Relaxed structures from a DFT study of vanadium (V, which isn't a vacancy) on B's site in BP (F-43m)

They can include metastable forms and reference structures, such as a clean host or a free molecule. Learned potentials proposed many of the starting structures, and made any amorphous part.

A periodic cell (B63P64V, atomic moments summing to 1.7 μB), relaxed in r2SCAN:
128
Lattice="-9.0723 0 9.0723 0 9.0723 9.0723 -9.0723 9.0723 0" pbc="T T T"
B -2.309 2.31 0.004
B -4.536 4.536 0.002
B -6.763 6.764 0.003
B -2.309 0.002 2.31
B -4.538 2.268 2.269
B -0.003 2.309 2.31
B -6.805 4.535 2.269
B -9.071 6.764 2.31
B -6.763 9.07 2.31
P -3.402 3.402 3.402
P -5.67 5.67 3.402
P -7.938 7.937 3.409
P -10.207 10.206 3.408
B -4.536 0.001 4.537
B -9.071 4.536 4.538
B -4.537 4.536 4.538
B -0.001 4.536 4.537
B -11.34 6.805 4.539
B -6.804 6.804 4.54
B -9.072 9.073 4.538
B -4.536 9.071 4.537
B -11.341 11.341 4.539
B -6.804 11.341 4.539
P -5.671 3.4 5.672
P -7.939 5.67 5.672
P -3.401 5.671 5.671
P -10.206 7.939 5.672
P -5.671 7.938 5.672
P -12.474 10.205 5.672
P -7.938 10.206 5.672
P -10.206 12.473 5.672
B -6.762 0.002 6.763
B -9.069 2.311 6.763
B -11.342 4.539 6.804
B -6.804 4.539 6.806
B -13.606 6.804 6.805
B -9.073 6.805 6.806
B -4.539 6.804 6.805
B -0.001 6.763 6.763
B -11.34 9.072 6.806
B -6.804 9.073 6.805
B -2.31 9.069 6.763
B -13.606 11.34 6.806
B -9.072 11.341 6.806
B -4.539 11.342 6.804
B -11.34 13.607 6.806
B -6.803 13.607 6.804
P -7.938 3.407 7.94
P -10.206 5.67 7.939
P -5.671 5.67 7.94
P -12.474 7.938 7.939
P -7.938 7.939 7.939
P -3.408 7.937 7.94
P -14.738 10.205 7.939
P -10.206 10.206 7.939
P -5.67 10.206 7.939
P -12.474 12.474 7.94
P -7.938 12.474 7.939
P -10.206 14.737 7.94
B -6.763 2.31 9.071
B -9.072 4.539 9.073
B -4.537 4.536 9.072
B -11.34 6.805 9.073
B -6.805 6.805 9.073
B -2.31 6.763 9.072
B -13.607 9.073 9.073
B -9.072 9.073 9.073
B -4.538 9.072 9.073
B -11.34 11.34 9.073
B -6.804 11.34 9.073
B -9.073 13.607 9.073
P -10.206 3.408 10.208
P -12.474 5.67 10.207
P -7.938 5.671 10.207
P -14.737 7.938 10.207
P -10.206 7.938 10.207
P -5.672 7.938 10.207
P -12.473 10.206 10.207
P -7.938 10.207 10.207
P -3.407 10.205 10.208
P -14.721 12.496 10.204
P -10.206 12.473 10.207
P -5.67 12.474 10.207
P -12.496 14.72 10.203
P -7.939 14.737 10.207
P -16.865 10.353 10.353
P -10.353 16.864 10.354
B -11.34 4.539 11.341
B -6.804 4.539 11.342
B -13.606 6.805 11.341
B -9.072 6.806 11.341
B -4.538 6.805 11.341
B -11.34 9.072 11.341
B -6.805 9.073 11.341
B -13.606 11.341 11.342
B -9.073 11.34 11.341
B -11.341 13.607 11.342
P -10.205 5.67 12.475
P -12.474 7.938 12.475
P -7.938 7.938 12.475
P -14.721 10.203 12.497
P -10.207 10.207 12.475
P -5.67 10.205 12.475
P -17.015 12.495 12.497
P -12.474 12.474 12.474
P -7.939 12.474 12.475
P -14.743 14.743 12.474
P -10.202 14.72 12.497
P -12.496 17.016 12.497
B -11.34 6.805 13.607
B -6.803 6.804 13.607
B -9.072 9.073 13.607
B -11.342 11.342 13.607
B -6.805 11.34 13.607
B -13.609 13.609 13.609
P -10.205 7.938 14.738
P -12.496 10.204 14.722
P -7.938 10.205 14.738
P -14.743 12.474 14.743
P -10.203 12.496 14.722
P -17.014 14.72 14.722
P -12.474 14.744 14.743
P -14.72 17.015 14.721
P -10.355 10.355 16.863
P -16.862 16.862 16.863
P -12.495 12.495 17.015
P -14.721 14.721 17.016
V -9.071 9.071 18.142

A periodic cell (B63P64V, charge +1, atomic moments summing to 0.9 μB), relaxed in r2SCAN with forces of up to 0.30 eV/Å left:
128
Lattice="-9.0723 0 9.0723 0 9.0723 9.0723 -9.0723 9.0723 0" pbc="T T T"
B -2.307 2.315 0.019
B -4.534 4.533 0.011
B -6.761 6.752 0.015
B -2.297 0.01 2.305
B -4.534 2.263 2.276
B -0.011 2.315 2.316
B -6.797 4.524 2.277
B -2.267 4.539 2.276
B -9.059 6.753 2.312
B -4.531 6.798 2.275
B -6.771 9.048 2.302
P -3.398 3.397 3.407
P -5.667 5.663 3.407
P -7.937 7.928 3.417
P -10.201 10.202 3.418
B -6.798 2.264 4.54
B -9.062 4.533 4.539
B -4.532 4.531 4.541
B -11.335 6.8 4.543
B -6.799 6.798 4.544
B -2.266 6.798 4.54
B -13.604 9.07 4.541
B -9.068 9.067 4.545
B -4.533 9.058 4.54
B -11.339 11.337 4.543
B -6.802 11.335 4.543
B -9.074 13.604 4.541
P -5.667 3.397 5.675
P -7.934 5.666 5.675
P -3.398 5.664 5.675
P -10.202 7.932 5.677
P -5.666 7.931 5.676
P -12.47 10.199 5.676
P -7.933 10.199 5.677
P -10.202 12.464 5.675
B -6.768 0.009 6.776
B -9.055 2.314 6.769
B -11.337 4.537 6.809
B -6.797 4.539 6.807
B -13.602 6.799 6.811
B -9.067 6.801 6.809
B -4.534 6.798 6.808
B -2.294 9.048 6.779
B -11.336 9.068 6.809
B -6.8 9.066 6.809
B -13.603 11.337 6.807
B -9.07 11.332 6.809
B -4.533 11.336 6.811
B -11.34 13.596 6.806
B -6.8 13.594 6.809
B -9.079 15.823 6.768
P -7.932 3.417 7.941
P -10.204 5.67 7.941
P -5.665 5.666 7.943
P -12.468 7.932 7.943
P -7.934 7.934 7.943
P -3.407 7.928 7.946
P -14.728 10.202 7.945
P -10.202 10.198 7.944
P -5.668 10.2 7.942
P -12.47 12.465 7.943
P -7.933 12.46 7.942
P -10.204 14.715 7.942
V -9.068 0.007 9.067
B -6.757 2.315 9.064
B -9.069 4.543 9.077
B -11.337 6.801 9.079
B -6.8 6.801 9.075
B -13.601 9.067 9.078
B -9.068 9.067 9.078
B -4.536 9.067 9.077
B -11.337 11.332 9.076
B -6.8 11.332 9.079
B -13.603 13.605 9.073
B -9.068 13.592 9.078
B -11.377 15.824 9.068
P -10.205 3.416 10.213
P -12.471 5.666 10.211
P -7.934 5.671 10.211
P -14.728 7.928 10.208
P -10.203 7.934 10.211
P -5.669 7.933 10.21
P -12.468 10.199 10.212
P -7.934 10.198 10.211
P -3.408 10.202 10.209
P -14.716 12.494 10.212
P -10.203 12.46 10.212
P -5.666 12.464 10.212
P -12.489 14.712 10.213
P -7.933 14.716 10.213
P -16.862 10.369 10.356
P -10.343 16.848 10.352
B -9.071 6.802 11.346
B -11.337 9.066 11.346
B -6.8 9.068 11.345
B -13.602 11.336 11.344
B -9.067 11.332 11.346
B -15.873 13.612 11.345
B -11.337 13.594 11.346
B -13.607 15.872 11.343
P -10.203 5.666 12.48
P -12.47 7.93 12.479
P -7.935 7.933 12.477
P -14.723 10.202 12.494
P -10.203 10.2 12.478
P -5.667 10.199 12.479
P -17.005 12.494 12.501
P -12.471 12.465 12.481
P -7.934 12.464 12.48
P -14.737 14.738 12.481
P -10.204 14.712 12.498
P -12.486 17.004 12.495
B -9.069 9.067 13.61
B -11.335 11.336 13.613
B -13.604 13.603 13.614
B -15.875 15.872 13.611
P -10.199 7.928 14.738
P -12.487 10.201 14.731
P -7.937 10.203 14.737
P -14.737 12.465 14.746
P -10.201 12.495 14.724
P -17.005 14.711 14.727
P -12.471 14.738 14.746
P -14.721 17.004 14.731
P -10.345 10.364 16.875
P -16.861 16.841 16.869
P -12.494 12.495 17.016
P -14.719 14.711 17.014

A periodic cell (B26P27V, atomic moments summing to 1.6 μB), relaxed in r2SCAN with forces of up to 0.18 eV/Å left:
54
Lattice="-6.8043 0 6.8043 0 6.8043 6.8043 -6.8043 6.8043 0" pbc="T T T"
V -0.685 0.652 0.702
B -2.26 4.493 2.251
B -4.483 6.761 2.3
P -3.39 3.362 3.375
P -5.661 5.632 3.382
P -7.913 7.885 3.403
B -4.528 4.497 4.523
B -6.786 6.757 4.532
B -2.295 6.764 4.482
B -9.063 9.034 4.513
B -4.544 9.054 4.539
B -6.818 11.363 4.582
P -5.661 3.364 5.648
P -3.393 5.63 5.646
P -7.935 5.638 5.657
P -10.196 7.91 5.651
P -5.667 7.907 5.658
P -7.937 10.167 5.651
B -6.786 4.505 6.785
B -9.066 6.776 6.798
B -4.532 6.757 6.784
B -6.805 9.037 6.799
B -11.288 9.074 6.782
B -9.104 11.257 6.783
B -4.59 11.367 6.804
P -7.918 3.379 7.897
P -10.2 5.638 7.922
P -5.667 5.64 7.925
P -7.94 7.91 7.928
P -3.408 7.89 7.898
P -10.212 10.182 7.934
P -5.667 10.173 7.922
P -12.257 8.017 8.038
P -8.049 12.224 8.038
B -6.804 6.775 9.062
B -9.072 9.044 9.074
B -4.522 9.037 9.055
B -13.554 9.082 9.105
B -11.349 11.32 9.082
B -6.791 11.258 9.103
B -9.111 13.529 9.106
P -7.938 5.636 10.185
P -10.208 7.91 10.205
P -5.666 7.912 10.184
P -12.485 10.228 10.245
P -7.937 10.179 10.203
P -10.259 12.457 10.246
B -6.795 9.071 11.287
B -9.082 11.319 11.342
B -11.392 13.596 11.385
P -8.04 8.01 12.26
P -10.253 10.226 12.468
P -12.591 12.564 12.574
B -9.108 9.08 13.528

A periodic cell (B26P27V, charge +1, atomic moments summing to 0.9 μB), relaxed in r2SCAN with forces of up to 0.26 eV/Å left:
54
Lattice="-6.8043 0 6.8043 0 6.8043 6.8043 -6.8043 6.8043 0" pbc="T T T"
B -4.579 4.581 0.007
V -0.535 0.515 0.545
B -6.757 4.454 2.308
B -4.464 6.764 2.31
P -3.379 3.383 3.377
P -5.648 5.648 3.393
P -7.907 7.907 3.398
B -9.068 4.535 4.534
B -4.512 4.515 4.526
B -6.777 6.779 4.531
B -9.055 9.055 4.514
B -4.572 0.014 4.572
B -0.013 4.57 4.569
P -5.653 3.389 5.647
P -3.386 5.655 5.648
P -7.922 10.182 5.65
P -7.925 5.659 5.655
P -10.183 7.926 5.65
P -5.655 7.926 5.655
B -4.477 2.296 6.77
B -6.778 4.526 6.784
B -9.055 6.795 6.797
B -4.52 6.781 6.783
B -6.79 9.054 6.797
B -9.097 11.281 6.771
P -7.914 3.394 7.894
P -10.183 5.654 7.92
P -5.655 5.659 7.919
P -7.926 7.927 7.924
P -3.38 7.911 7.891
P -10.2 10.202 7.938
P -5.646 10.179 7.921
P -12.226 8.026 8.05
P -8.027 12.208 8.069
B -9.054 4.51 9.055
B -6.789 6.794 9.056
B -13.579 9.078 9.083
B -9.057 9.06 9.069
B -4.498 9.052 9.052
B -11.338 11.34 9.076
B -9.078 13.57 9.089
P -7.925 5.656 10.176
P -10.195 7.934 10.203
P -5.647 7.929 10.172
P -12.47 10.235 10.227
P -7.927 10.195 10.202
P -10.239 12.471 10.236
B -9.092 6.774 11.28
B -11.339 9.073 11.338
B -6.765 9.092 11.271
P -8.044 8.063 12.219
P -10.246 10.251 12.459
P -12.577 12.581 12.564
B -9.092 9.101 13.538

A periodic cell (B26P27V, charge +1, atomic moments summing to 0.9 μB), relaxed in r2SCAN with forces of up to 0.16 eV/Å left:
54
Lattice="-6.8043 0 6.8043 0 6.8043 6.8043 -6.8043 6.8043 0" pbc="T T T"
V -6.694 6.668 0.248
B -0.038 2.296 2.315
B -2.292 4.52 2.263
B -4.519 6.779 2.319
P -3.42 3.387 3.395
P -5.7 5.661 3.413
P -7.95 7.918 3.408
B -2.282 2.253 4.536
B -4.557 4.52 4.535
B -0.036 4.494 4.496
B -2.282 6.77 4.533
B -4.553 9.054 4.548
B -6.825 6.791 4.551
P -5.695 3.393 5.659
P -7.958 5.653 5.671
P -3.429 5.658 5.658
P -10.214 7.916 5.655
P -5.687 7.923 5.671
P -7.945 10.181 5.66
B -4.518 2.287 6.762
B -6.821 4.522 6.808
B -2.319 4.484 6.765
B -9.091 6.79 6.806
B -4.554 6.787 6.807
B -6.824 9.054 6.808
B -2.28 9.051 6.816
B -4.556 11.326 6.813
P -7.953 3.391 7.934
P -10.224 5.665 7.932
P -5.688 5.655 7.93
P -7.957 7.92 7.932
P -3.426 7.921 7.931
P -10.22 10.186 7.939
P -5.704 10.191 7.933
P -12.301 8.143 8.115
P -8.17 12.273 8.11
B -4.559 4.523 9.073
B -6.821 6.788 9.067
B -2.328 6.813 9.118
B -9.082 9.047 9.083
B -4.552 9.064 9.066
B -6.824 11.289 9.123
P -7.96 5.652 10.183
P -10.2 7.917 10.231
P -5.686 7.93 10.181
P -12.491 10.197 10.213
P -7.956 10.165 10.232
P -10.228 12.455 10.21
B -4.523 6.812 11.293
B -6.811 9.052 11.34
B -9.089 11.323 11.354
P -12.404 12.376 12.274
P -7.963 7.92 12.408
P -10.219 10.184 12.473

A periodic cell (B63P64V, charge +1, atomic moments summing to 0.9 μB), relaxed in r2SCAN:
128
Lattice="-9.0723 0 9.0723 0 9.0723 9.0723 -9.0723 9.0723 0" pbc="T T T"
B -2.291 2.301 0.018
B -4.527 4.526 0.008
V -8.987 8.936 0.086
B -2.311 0.024 2.317
B -4.538 2.269 2.274
B -0.017 2.331 2.318
B -6.802 4.53 2.271
B -2.273 4.547 2.276
B -4.538 6.804 2.27
B -6.793 9.062 2.281
P -3.402 3.405 3.404
P -5.672 5.672 3.402
P -7.949 7.938 3.41
P -10.203 10.214 3.416
B -4.534 0.008 4.54
B -6.801 2.269 4.535
B -9.065 4.525 4.547
B -4.536 4.536 4.538
B -0.006 4.536 4.539
B -11.337 6.798 4.545
B -6.803 6.804 4.536
B -2.271 6.804 4.537
B -9.074 9.072 4.543
B -4.533 9.064 4.54
B -11.341 11.342 4.543
B -6.805 11.339 4.539
P -5.67 3.405 5.671
P -7.938 5.676 5.67
P -3.402 5.672 5.672
P -10.207 7.939 5.675
P -5.672 7.94 5.671
P -12.471 10.209 5.674
P -7.937 10.208 5.673
P -10.205 12.474 5.673
B -6.758 0.023 6.762
B -9.056 2.301 6.784
B -11.336 4.536 6.81
B -6.798 4.547 6.801
B -13.601 6.799 6.808
B -9.069 6.806 6.807
B -4.537 6.804 6.804
B -0.011 6.752 6.757
B -11.339 9.072 6.807
B -6.804 9.07 6.807
B -2.277 9.057 6.797
B -13.604 11.342 6.805
B -9.073 11.336 6.806
B -4.532 11.335 6.81
B -11.341 13.604 6.804
B -6.801 13.596 6.805
P -7.933 3.428 7.933
P -10.206 5.678 7.939
P -5.669 5.677 7.938
P -12.471 7.939 7.939
P -7.938 7.941 7.941
P -3.41 7.938 7.942
P -14.729 10.214 7.942
P -10.205 10.205 7.941
P -5.67 10.206 7.94
P -12.471 12.474 7.939
P -7.936 12.467 7.938
P -10.205 14.727 7.94
B -6.756 2.33 9.055
B -9.07 4.547 9.075
B -4.535 4.535 9.066
B -11.339 6.806 9.076
B -6.803 6.806 9.073
B -2.317 6.751 9.062
B -13.603 9.073 9.072
B -9.071 9.07 9.075
B -4.538 9.071 9.077
B -11.34 11.336 9.073
B -6.803 11.336 9.076
B -9.073 13.595 9.073
B -6.762 15.823 9.076
P -10.211 3.429 10.214
P -12.475 5.676 10.208
P -7.936 5.68 10.209
P -14.736 7.939 10.198
P -10.206 7.941 10.208
P -5.671 7.939 10.209
P -12.472 10.208 10.209
P -7.937 10.205 10.208
P -3.411 10.212 10.208
P -14.718 12.504 10.21
P -10.208 12.468 10.21
P -5.669 12.472 10.207
P -12.499 14.713 10.211
P -7.942 14.724 10.205
P -16.889 10.419 10.329
P -10.4 16.84 10.383
B -6.803 4.545 11.344
B -9.072 6.806 11.343
B -11.34 9.071 11.342
B -6.803 9.071 11.343
B -13.607 11.339 11.342
B -9.07 11.336 11.342
B -11.341 13.596 11.346
B -13.611 15.873 11.343
B -9.071 15.822 11.386
P -10.207 5.677 12.476
P -12.474 7.94 12.473
P -7.937 7.94 12.474
P -14.733 10.21 12.485
P -10.206 10.207 12.475
P -5.671 10.207 12.474
P -17.008 12.505 12.501
P -12.475 12.47 12.481
P -7.938 12.472 12.475
P -14.741 14.744 12.477
P -10.207 14.708 12.505
P -12.496 17.007 12.502
B -6.804 6.801 13.606
B -9.07 9.071 13.608
B -11.336 11.336 13.614
B -13.607 13.606 13.612
P -10.203 7.937 14.735
P -12.476 10.206 14.742
P -7.938 10.213 14.734
P -14.737 12.47 14.743
P -10.204 12.486 14.737
P -17.007 14.714 14.719
P -12.471 14.74 14.746
P -14.717 17.007 14.722
P -16.836 16.841 16.818
P -10.267 10.317 16.953
P -12.481 12.487 17.014
P -14.713 14.709 17.011

A periodic cell (B26P27V, charge +2), relaxed in HSE06 with forces of up to 0.24 eV/Å left:
54
Lattice="-6.8043 0 6.8043 0 6.8043 6.8043 -6.8043 6.8043 0" pbc="T T T"
B -4.567 4.569 0.007
V -0.429 0.442 0.497
B -4.518 2.258 2.26
B -6.756 4.462 2.311
B -2.256 4.516 2.26
B -4.46 6.752 2.313
P -3.388 3.389 3.38
P -5.66 5.66 3.4
P -7.908 7.912 3.4
B -6.762 2.293 4.481
B -2.255 2.257 4.511
B -9.069 4.535 4.536
B -4.524 4.52 4.522
B -6.785 6.786 4.538
B -2.293 6.756 4.482
B -4.534 9.072 4.538
B -4.566 0.014 4.563
B -0.009 4.569 4.563
P -3.41 5.661 5.649
P -10.176 7.92 5.64
P -7.917 10.178 5.64
P -5.664 3.407 5.651
P -7.93 5.661 5.656
P -5.66 7.93 5.657
B -4.469 2.305 6.739
B -2.303 4.47 6.738
B -6.788 4.534 6.79
B -9.056 6.795 6.797
B -4.531 6.79 6.791
B -6.794 9.056 6.797
P -7.919 3.404 7.906
P -10.18 5.651 7.915
P -5.662 5.664 7.921
P -7.925 7.926 7.92
P -3.404 7.923 7.907
P -10.2 10.203 7.95
P -5.652 10.182 7.915
P -12.183 8.073 8.074
P -8.069 12.186 8.067
B -4.538 4.541 9.074
B -6.794 6.796 9.058
B -13.592 9.074 9.072
B -9.053 9.055 9.065
B -9.068 13.599 9.067
P -7.922 5.655 10.176
P -10.191 7.943 10.208
P -5.656 7.926 10.177
P -12.464 10.23 10.223
P -7.94 10.193 10.206
P -10.226 12.467 10.221
P -8.043 8.04 12.231
P -10.228 10.231 12.463
P -12.571 12.576 12.552
B -9.08 9.08 13.585

A periodic cell (B26P27V, charge +1, net moment 1 μB), relaxed in HSE06 with forces of up to 0.20 eV/Å left:
54
Lattice="-6.8043 0 6.8043 0 6.8043 6.8043 -6.8043 6.8043 0" pbc="T T T"
V -6.617 6.586 0.271
B -2.344 0.059 2.308
B -4.559 2.31 2.251
B -0.041 2.337 2.302
B -6.828 4.543 2.301
P -3.425 3.432 3.384
P -5.696 5.712 3.406
P -7.956 7.963 3.399
B -4.521 0.056 4.473
B -6.811 2.276 4.541
B -2.289 2.297 4.527
B -9.087 4.559 4.542
B -4.558 4.562 4.527
B -6.828 6.836 4.541
P -5.695 3.433 5.651
P -7.957 5.695 5.663
P -3.431 5.702 5.65
P -10.217 7.96 5.651
P -5.686 7.964 5.662
P -7.951 10.221 5.652
B -9.076 2.278 6.802
B -4.521 2.328 6.763
B -2.333 4.517 6.757
B -11.355 4.563 6.791
B -6.822 4.562 6.799
B -9.089 6.835 6.797
B -4.557 6.829 6.802
B -6.826 9.095 6.796
P -7.958 3.43 7.92
P -10.224 5.711 7.921
P -5.691 5.696 7.923
P -7.956 7.964 7.925
P -3.431 7.973 7.92
P -10.222 10.22 7.938
P -5.707 10.239 7.915
P -12.321 8.175 8.097
P -8.213 12.325 8.102
B -9.099 4.56 9.056
B -4.561 4.563 9.065
B -11.317 6.838 9.119
B -6.822 6.829 9.06
B -9.078 9.088 9.082
P -7.965 5.693 10.174
P -10.187 7.956 10.235
P -5.691 7.976 10.172
P -12.491 10.226 10.197
P -7.948 10.208 10.227
P -10.228 12.497 10.201
B -6.846 4.521 11.275
B -9.069 6.813 11.349
B -11.353 9.095 11.346
P -12.378 12.385 12.218
P -7.926 7.928 12.455
P -10.212 10.22 12.471

A periodic cell (B26P27V, net moment 2 μB), relaxed in HSE06 with forces of up to 0.23 eV/Å left:
54
Lattice="-6.8043 0 6.8043 0 6.8043 6.8043 -6.8043 6.8043 0" pbc="T T T"
V -6.804 6.805 0.133
B -2.306 0.013 2.306
B -0.007 2.309 2.305
B -6.795 4.497 2.305
B -4.497 6.793 2.306
P -3.401 3.403 3.391
P -5.673 5.673 3.397
P -7.934 7.937 3.397
B -4.516 0.005 4.513
B -9.072 4.537 4.539
B -4.538 4.538 4.536
B -6.804 6.805 4.538
B -9.069 9.073 4.536
B -4.536 9.074 4.539
P -5.675 3.405 5.66
P -7.938 5.671 5.663
P -3.405 5.675 5.659
P -10.202 7.936 5.659
P -5.669 7.94 5.663
P -7.932 10.206 5.66
B -4.504 2.301 6.783
B -6.803 4.539 6.805
B -2.299 4.505 6.783
B -9.071 6.806 6.805
B -4.536 6.805 6.805
B -6.805 9.072 6.805
P -7.938 3.404 7.924
P -10.204 5.669 7.925
P -5.67 5.672 7.931
P -7.937 7.939 7.932
P -3.403 7.941 7.925
P -10.206 10.207 7.924
P -5.669 10.207 7.925
P -12.295 8.116 8.102
P -8.117 12.299 8.102
B -9.07 4.538 9.068
B -4.539 4.54 9.075
B -6.803 6.805 9.072
B -9.068 9.07 9.075
B -4.537 9.073 9.068
P -7.938 5.67 10.195
P -10.196 7.929 10.21
P -5.67 7.94 10.195
P -12.485 10.218 10.21
P -7.927 10.197 10.21
P -10.216 12.487 10.211
B -6.804 4.519 11.318
B -9.091 6.802 11.318
B -6.804 9.092 11.318
P -8.05 8.049 12.343
P -12.362 12.367 12.343
P -10.206 10.208 12.475
B -9.097 9.099 13.597
B -11.315 11.316 13.597

A periodic cell (B26P27V, charge -2, net moment 2 μB), relaxed in HSE06 with forces of up to 0.17 eV/Å left:
54
Lattice="-6.8043 0 6.8043 0 6.8043 6.8043 -6.8043 6.8043 0" pbc="T T T"
B -2.288 4.515 2.286
B -4.548 6.812 2.289
B -6.803 9.06 2.292
P -3.43 3.373 3.413
P -5.688 5.66 3.392
P -7.952 7.921 3.394
B -4.558 4.528 4.548
B -9.079 9.05 4.549
B -9.083 4.528 4.56
B -6.815 6.795 4.551
B -2.298 6.793 4.557
B -4.547 9.063 4.555
B -6.818 11.312 4.555
V -5.737 1.07 5.735
P -5.674 3.445 5.712
P -3.412 5.645 5.68
P -7.951 5.66 5.686
P -10.161 7.934 5.713
P -5.683 7.927 5.681
P -7.965 10.201 5.681
B -6.827 4.527 6.839
B -9.08 6.787 6.841
B -4.55 6.788 6.822
B -6.822 9.062 6.822
B -2.291 9.052 6.81
B -4.552 11.32 6.806
B -9.063 11.351 6.845
B -11.27 9.143 6.907
P -7.954 3.368 7.947
P -10.237 5.657 7.948
P -3.405 7.922 7.95
P -5.686 10.208 7.947
P -7.898 12.522 7.886
P -5.69 5.655 7.953
P -7.957 7.925 7.953
P -12.444 7.976 7.982
P -10.171 10.245 7.961
B -6.842 6.773 9.079
B -9.076 9.07 9.104
B -4.559 9.051 9.072
B -11.348 11.34 9.104
B -6.838 11.352 9.065
B -9.067 13.576 9.07
P -5.709 7.904 10.133
P -7.964 5.648 10.23
P -10.215 7.918 10.221
P -12.497 10.198 10.22
P -7.933 10.223 10.2
P -10.195 12.482 10.203
B -6.913 9.059 11.295
B -11.35 13.515 11.299
P -8.018 7.915 12.484
P -10.216 10.195 12.496
P -12.496 12.394 12.477

A periodic cell (B26P27V, charge -4), relaxed in HSE06:
54
Lattice="-6.8043 0 6.8043 0 6.8043 6.8043 -6.8043 6.8043 0" pbc="T T T"
B -2.286 4.521 2.286
B -4.556 6.807 2.292
B -6.803 9.053 2.291
P -3.427 3.38 3.413
P -5.68 5.653 3.4
P -7.958 7.93 3.4
B -4.549 4.53 4.555
B -6.818 6.793 4.552
B -2.287 6.8 4.564
B -9.083 9.061 4.555
B -4.549 9.062 4.555
B -6.812 11.32 4.561
V -5.698 1.104 5.692
P -5.675 3.446 5.672
P -3.406 5.647 5.674
P -7.955 5.656 5.691
P -10.17 7.938 5.672
P -5.684 7.927 5.686
P -7.964 10.203 5.673
B -6.814 4.525 6.829
B -9.087 6.8 6.825
B -4.547 6.787 6.825
B -6.824 9.065 6.825
B -2.283 9.051 6.806
B -9.069 11.344 6.842
B -4.558 11.326 6.804
B -11.308 9.113 6.918
P -7.947 3.373 7.946
P -10.238 5.664 7.944
P -10.19 10.221 7.943
P -7.904 12.514 7.893
P -5.689 5.653 7.957
P -7.957 7.921 7.955
P -3.404 7.93 7.952
P -12.458 7.96 7.991
P -5.681 10.209 7.951
B -6.828 6.782 9.09
B -9.082 9.065 9.099
B -4.557 9.054 9.084
B -11.345 11.333 9.098
B -6.838 11.344 9.078
B -9.071 13.578 9.08
P -7.957 5.653 10.225
P -10.215 7.912 10.219
P -5.699 7.909 10.159
P -12.502 10.2 10.216
P -7.928 10.196 10.212
P -10.214 12.488 10.213
B -6.909 9.065 11.326
B -11.361 13.496 11.316
B -9.083 11.33 11.358
P -8 7.914 12.48
P -10.215 10.198 12.497
P -12.5 12.409 12.47

A periodic cell (B26P27V, charge -3, net moment 1 μB), relaxed in HSE06:
54
Lattice="-6.8043 0 6.8043 0 6.8043 6.8043 -6.8043 6.8043 0" pbc="T T T"
B -2.283 4.521 2.282
B -4.543 6.818 2.282
B -6.797 9.065 2.284
P -3.422 3.382 3.41
P -5.675 5.663 3.393
P -7.949 7.935 3.396
B -9.078 4.534 4.55
B -6.811 6.799 4.547
B -4.54 4.534 4.552
B -2.293 6.792 4.559
B -9.075 9.066 4.553
B -4.544 9.067 4.552
B -6.817 11.32 4.558
V -5.72 1.093 5.696
P -5.648 3.45 5.701
P -3.404 5.648 5.677
P -7.949 5.664 5.682
P -5.679 7.932 5.68
P -10.16 7.953 5.698
P -7.961 10.208 5.677
B -6.818 4.531 6.82
B -9.077 6.798 6.824
B -4.545 6.792 6.822
B -6.817 9.069 6.822
B -2.285 9.056 6.8
B -4.547 11.327 6.797
B -9.063 11.351 6.848
B -11.269 9.148 6.897
P -7.947 3.377 7.936
P -10.229 5.666 7.937
P -5.689 5.656 7.949
P -3.399 7.929 7.949
P -5.678 10.215 7.947
P -7.899 12.522 7.899
P -7.954 7.927 7.95
P -12.455 7.967 7.967
P -10.174 10.237 7.966
B -6.837 6.777 9.08
B -9.07 9.071 9.106
B -4.549 9.061 9.078
B -11.347 11.344 9.104
B -6.83 11.354 9.073
B -9.065 13.585 9.079
P -5.704 7.91 10.127
P -7.959 5.652 10.223
P -10.209 7.918 10.22
P -12.498 10.205 10.219
P -7.919 10.212 10.207
P -10.206 12.495 10.207
B -6.92 9.045 11.31
B -11.358 13.515 11.315
P -8.015 7.916 12.468
P -10.21 10.201 12.491
P -12.496 12.401 12.465

A periodic cell (B26P27V, charge -1, net moment 3 μB), relaxed in HSE06:
54
Lattice="-6.8043 0 6.8043 0 6.8043 6.8043 -6.8043 6.8043 0" pbc="T T T"
B -2.286 4.52 2.288
B -4.536 6.795 2.309
B -6.815 9.074 2.308
P -3.427 3.38 3.413
P -5.693 5.657 3.399
P -7.954 7.918 3.399
B -4.553 4.531 4.547
B -2.305 6.787 4.549
B -9.08 9.058 4.547
B -6.822 11.305 4.549
B -6.816 6.795 4.553
B -4.548 9.063 4.556
P -5.701 3.451 5.689
P -7.952 5.659 5.679
P -3.414 5.65 5.682
P -10.161 7.91 5.689
P -5.683 7.928 5.68
P -7.96 10.198 5.682
V -5.787 1.019 5.805
B -6.834 4.535 6.841
B -9.076 6.777 6.841
B -4.55 6.792 6.82
B -6.819 9.061 6.82
B -2.301 9.069 6.817
B -9.065 11.35 6.837
B -4.54 11.309 6.816
B -11.284 9.131 6.906
P -3.408 7.92 7.948
P -10.171 10.243 7.95
P -5.692 10.203 7.947
P -7.899 12.517 7.881
P -7.956 3.377 7.953
P -10.232 5.654 7.953
P -5.684 5.659 7.951
P -7.952 7.927 7.951
P -12.42 7.994 8.051
B -6.835 6.776 9.086
B -9.083 9.065 9.091
B -4.553 9.059 9.078
B -11.35 11.332 9.09
B -6.839 11.356 9.06
B -9.06 13.577 9.062
P -7.96 5.651 10.229
P -10.215 7.922 10.222
P -5.698 7.914 10.164
P -12.493 10.199 10.221
P -7.95 10.233 10.176
P -10.18 12.465 10.175
B -6.921 9.113 11.301
B -11.301 13.495 11.3
B -9.084 11.33 11.356
P -12.455 12.364 12.446
P -8.049 7.955 12.451
P -10.218 10.196 12.491
